First-principles data

copper silver sulfide [Cmcm, no. 63], -3.6% biaxial strain in the (010) plane, other dimensions held by PBE (remark: without LO-TO splitting) => ω$_{max}$(Γ) 309 1/cm
SnGeSi6 [P-42m], at 0.5 GPa by PBE => lowest Γ-point phonon frequency excluding acoustic modes (imaginary reported as negative) 79.19 1/cm
Li$_{2}$HfMoO$_{6}$ [R$\bar{3}$, no. 148] by SevenNet-l3i5 (machine-learned potential) (remark: without LO-TO splitting) => ω$_{max}$(Γ) 838 1/cm
A15 triniobium aluminide [Pm$\bar{3}$n, no. 223] by r2SCAN (remark: doubtful: the average over energy may be far from the value at the Fermi level itself, and can even change the other way) => D(E) averaged from about 0.2 eV below to about 0.2 eV above E$_{F}$ 1.501 states/eV per atom
D022 tantalum trialuminide, +1% uniaxial strain along [110] by r2SCAN => D(E) averaged from about 0.2 eV below to about 0.2 eV above E$_{F}$ 0.135 states/eV per atom, strain-induced change in total energy 1.521 meV per atom, σ (uniaxial, tension positive) 3.061 GPa
tin(II) oxide [Pmn2$_{1}$, no. 31] by LAK => calculated direct band gap 2.297 eV; vs experiment: SnO (P4/nmm): smallest direct gap = 2.27 eV
ordered In$_{0.5}$Ga$_{0.5}$N [P3m1, no. 156] by vdW-DF (remark: doubtful: it includes the strain energy of another functional's geometry) => enthalpy of formation -0.20 eV/atom
MgScGaO$_{4}$ [R3m, no. 160], +3% biaxial strain in the (0001) plane by HSE06 => calculated direct band gap 4.854 eV
CaMgCo$_{2}$Al$_{8}$ [Cmmm, no. 65], -1% biaxial strain in the (001) plane by PBE => length of lattice vector a 7.864 Å, lattice parameter b 14.06 Å, lattice parameter c 3.829 Å, ρ$_{calc}$ 3.122 g cm⁻³, average nearest-neighbor distance 2.514 Å, smallest first-neighbour distance of cobalt 2.255 Å
In2BAlN4 [I-4] by r2SCAN => CBM effective mass 0.23 m_e
Zn2Cr2Ti2O9 [P-3c1] by PBE+U => average volume per atom 10.5 Å3/atom
ω-elemental tantalum by r2SCAN => ρ$_{calc}$ 16.29 g cm⁻³, average nearest-neighbor distance 2.713 Å, length of lattice vector a 4.853 Å, lattice parameter c 2.713 Å, d$_{avg}$ (Ta site to first-shell neighbours) 2.995 Å; vs experiment: Ta (bcc, Im-3m): density = 16.68 g/cm³
Sc$_{2}$GaAlO$_{6}$ [R3, no. 146] by PBEsol => CBM effective mass 0.69 m_e
ordered Cs$_{0.75}$Li$_{0.25}$Ge [Pnma, no. 62] by PBEsol => ρ$_{calc}$ 4.245 g cm⁻³, average nearest-neighbor distance 2.994 Å, length of lattice vector a 8.070 Å, lattice parameter b 10.09 Å, lattice parameter c 13.38 Å, d$_{avg}$ (Cs site to first-shell neighbours) 4.032 Å
LaAu3GaAl [P2/m] by PBE => enthalpy of formation -0.62 eV/atom
Th$_{2}$Ga [I4/mcm, no. 140] by r2SCAN => average volume per atom 27.7 Å3/atom; vs experiment: volume = 27.75 Å³/atom (diffraction)
ScAlN2 [R-3m], on the lattice of InAlN2 by PBEsol => B$_{0}$ 175 GPa
HfZrC2 [R-3m], +4.5% shear strain between [1-100] and [0001] by revPBE => D(E) averaged from about 0.2 eV below to about 0.2 eV above E$_{F}$ 0.144 states/eV per atom
ordered InP$_{0.8}$As$_{0.2}$ [R3m, no. 160] by GFN1-xTB (tight binding) => modulus of rigidity (Hill average) 22.65 GPa, Hill-averaged Young's modulus 60.82 GPa, Poisson's ratio ν$_{H}$ in the Hill approximation 0.343, theoretical Vickers hardness (H$_{v}$, empirical model) 3.420 GPa, longitudinal sound speed in the polycrystalline material 4.452 km/s, transverse sound velocity v$_{t}$ of the polycrystalline aggregate 2.177 km/s
PbSi2C3 [P63mc], +3% biaxial strain in the (11-20) plane by PBEsol+D3(BJ) => calculated band gap 0.15 eV
Mg2SnBr6, sheet, +1.5% biaxial strain in its plane by HSE06@PBE => calculated direct band gap 3.967 eV
SnPt$_{2}$S$_{6}$ [P$\bar{3}$m1, no. 164], +2% biaxial strain in the (0001) plane by PBE+D3(BJ) => average volume per atom 19.3 Å3/atom
In$_{3}$PAsSb [P3m1, no. 156] by PET-MAD-S 1.6 (machine-learned potential) => enthalpy of formation -0.29 eV/atom
GeSi5C6 [Cm] by PBEsol => hole conductivity effective mass (directional harmonic mean) 0.474 m_e
AlBP2 [R3m] by PW91 => enthalpy of formation -0.31 eV/atom
In$_{4}$C$_{3}$N [Pm$\bar{3}$m, no. 221] by r²SCAN+rVV10 => D(E) averaged from about 0.2 eV below to about 0.2 eV above E$_{F}$ 0.519 states/eV per atom
Zn2SeTe [P3m1] by PBEsol => length of lattice vector a 4.132 Å, lattice parameter c 6.793 Å, ρ$_{calc}$ 5.577 g cm⁻³, average nearest-neighbor distance 2.488 Å
InBPSb [R3m, no. 160] by PBE => B$_{0}$ 69 GPa
Mo$_{3}$RuPd$_{2}$Si$_{3}$ [P3m1, no. 156] by WC (remark: doubtful: it includes the strain energy of another functional's geometry) => enthalpy of formation 0.06 eV/atom
L12 YAl3 [Pm-3m] by r2SCAN => average volume per atom 19.1 Å3/atom
eta carbide (Fe$_{2}$C), spins alternating (100) planes by PBEsol => average volume per atom 8.9 Å3/atom
Ga$_{2}$AlPAs$_{2}$ [I$\bar{4}$m2, no. 119], -2.4% biaxial strain in the (100) plane by PBEsol (remark: doubtful) => low-frequency dielectric constant 13.0